- SnZnO2 (P4mm), at 1.5 GPa: SevenNet-l3i5+D3(BJ) (machine-learned potential) volume 15.5 Å³/atom
- titanium(III) oxide chloride (Pmmn, orthorhombic), (001) biaxial strain, ε = +1.5%: r2SCAN+D3(BJ) volume 16.3 Å³/atom; vs observed: unstrained TiOCl (Pmmn): volume = 17.06 Å³/atom (diffraction)
- VNb2WC4 (Pmm2): MACE-MPA-0 (machine-learned potential) shear modulus (Hill average) 117.0 GPa, Young's modulus (Hill average) 314.7 GPa
- ordered Zr<sub>0.5</sub>Ti<sub>0.5</sub>O<sub>2</sub> (P-4m2, tetragonal): r2SCAN lattice constant a 3.495 Å, lattice constant c 5.198 Å, density 5.310 g/cm³, mean distance to the nearest neighbour 1.987 Å; vs observed: Zr0.5Ti0.5O2 (orthorhombic, Pbcn): density = 5.15 g/cm³ (theoretical density from unit cell)
- hafnium vanadium oxide HfVO<sub>4</sub> (Cmmm, orthorhombic), (001) biaxial strain, ε = -3%: AM05 net magnetic moment 0.17 μB/atom
- Pd-Au-In-Sn compound Pd<sub>2</sub>Au<sub>2</sub>In<sub>3</sub>Sn (Amm2, orthorhombic), +2.4% [001] uniaxial strain, lateral dimensions fixed: PBEsol density of states within about 0.4 eV of the Fermi level 0.342 states/eV per atom, uniaxial stress, positive in tension 3.559 GPa
- spinel O<sub>4</sub>Sc<sub>2</sub>Zn: PBEsol density 4.434 g/cm³, mean distance to the nearest neighbour 2.039 Å, lattice constant a 8.693 Å, mean distance from the Sc site to its 6 nearest neighbours 2.100 Å
- ordered CuGa<sub>0.5</sub>Al<sub>0.5</sub>O<sub>2</sub> (P-3m1, trigonal), +2% strain applied along the [0001] axis: PBEsol mean transverse strain -0.532 %
- C54 titanium disilicide, -2.4% strain applied along the [100] axis: PBE computed band gap 0.00 eV; vs observed: unstrained TiSi2 (face-centred orthorhombic, Fddd): band gap = 0 eV (a metal, no gap)
- cubic hafnium(IV) oxide (Fm-3m, cubic): r2SCAN energy relative to the Pa-3 structure -68.00 meV/atom
- yttrium scandium indium nitride YSc<sub>5</sub>In<sub>2</sub>N<sub>8</sub> (R3m, rhombohedral), +4.5% strain applied along the [11-20] axis: r2SCAN (remark: doubtful) mean electron effective mass 0.59 m_e
- Fe-Sn compound Fe<sub>3</sub>Sn (P6<sub>3</sub>/mmc, hexagonal), without spin polarization: r2SCAN (remark: doubtful: it includes the strain energy of another functional's geometry) energy relative to the ferromagnetic start 1020 meV per Fe atom
- zirconium iron silicide ZrFe<sub>6</sub>Si<sub>6</sub> (Cmmm, orthorhombic): r2SCAN net magnetic moment 0.00 μB/atom
- platinum ditelluride (P-3m1, trigonal): MACE-MPA-0 (machine-learned potential) (remark: doubtful: it includes the strain energy of another functional's geometry) formation energy -0.41 eV/atom; vs observed: formation enthalpy = -81 kJ/mol (powder, 298.15 K, calorimetry)
- K<sub>2</sub>O<sub>6</sub>SbTa (Fm-3m, cubic), at 9 GPa: PBE volume 12.4 Å³/atom
- titanium tungsten aluminum carbide Ti<sub>2</sub>W<sub>2</sub>AlC<sub>3</sub> (P3m1, trigonal), -1% strain applied along the [0001] axis: PBE density of states within about 0.4 eV of the Fermi level 0.295 states/eV per atom, energy relative to the unstrained cell 1.210 meV/atom, uniaxial stress, positive in tension -3.084 GPa
- TaCuAl2 (I4/mmm), +3.38% shear strain between [100] and [001]: PBE density of states within about 0.2 eV of the Fermi level 1.115 states/eV per atom, mean Fermi velocity 2.715 10⁵ m/s, energy relative to the unstrained cell 3.762 meV/atom, shear stress 2.255 GPa
- scandium gallium oxide ScGaO<sub>3</sub> (R32, rhombohedral), (0001) biaxial strain, ε = -1.2%: SevenNet-l3i5 (machine-learned potential) (remark: without LO-TO splitting) highest zone-center phonon frequency 644 cm-1
- Ru-Ir compound RuIr (P4/mmm, tetragonal), (001) biaxial strain, ε = +0.75%: PW91 computed band gap 0.00 eV
- rutile-type CaBr2 (P42/mnm), +2% uniaxial strain along [110], other dimensions held: rSCAN mean electron effective mass 0.67 m_e
- cesium thallium trichloride (Fm-3m, cubic): HSE06 computed band gap 1.74 eV; vs observed: CsTlCl3 (perovskite): optical gap = 2.5 eV (approximate value)
- Pt-Cu-Al compound Pt<sub>2</sub>CuAl<sub>5</sub> (Pm, monoclinic), (010) biaxial strain, ε = -1.5%: PBE density of states within about 0.2 eV of the Fermi level 0.287 states/eV per atom
- trivanadium tetrasulfide (C2/m, monoclinic), ferromagnetic: PBE lattice constant a 12.63 Å, lattice constant b 3.254 Å, lattice constant c 5.866 Å, density 4.282 g/cm³, mean distance to the nearest neighbour 2.361 Å, β of the conventional cell 115.3 °; vs observed: V3S4 (C2/m): a = 12.638, b = 3.294, c = 5.878 Å (single crystal, single-crystal X-ray diffraction, on the paper's own axes)
- tungsten molybdenum oxide WMoO<sub>5</sub> (Amm2, orthorhombic), (100) in-plane biaxial strain of -1.5%, no out-of-plane cell relaxation: MACE-MPA-0 (machine-learned potential) energy relative to the unstrained cell 7.814 meV/atom, mean in-plane stress, positive in tension -6.068 GPa
- In3P2As (P3m1): GW (G0W0 from PBE) computed band gap 0.84 eV
- tantalum chromium aluminum carbide TaCrAlC (P6<sub>3</sub>mc, hexagonal): r2SCAN density of states within about 0.2 eV of the Fermi level 0.493 states/eV per atom
- SnGeSe2 (Pmn21), +1.2% biaxial strain in the (010) plane: LDA energy relative to the unstrained cell 1.942 meV/atom, mean in-plane stress, positive in tension 1.062 GPa
- As<sub>3</sub>BiGa<sub>4</sub> (Pmm2, orthorhombic), at 4 GPa: PW91 density of states within about 0.2 eV of the Fermi level 0.008 states/eV per atom
- rhombohedral YLuAl2O6 (R3, #146): PBE hole mass (harmonic mean over directions) 0.936 m_e
- ordered Ga<sub>0.5</sub>Al<sub>1.5</sub>S<sub>3</sub> (Cm, monoclinic): SevenNet-0 (machine-learned potential) lowest optical phonon at the zone centre (negative if imaginary) 63.10 cm⁻¹
- potassium yttrium hafnium oxide KYHf<sub>2</sub>O<sub>6</sub> (P4/mmm, tetragonal): SevenNet-0 (machine-learned potential) shear modulus (Hill average) 82.30 GPa, Young's modulus (Hill average) 212.7 GPa, elastic constant C11 306.0 GPa, elastic constant C12 79.58 GPa, elastic constant C13 102.3 GPa, elastic constant C33 362.2 GPa
- tin titanium sulfide SnTiS<sub>4</sub> (P3m1, trigonal): LDA computed smallest direct gap 0.438 eV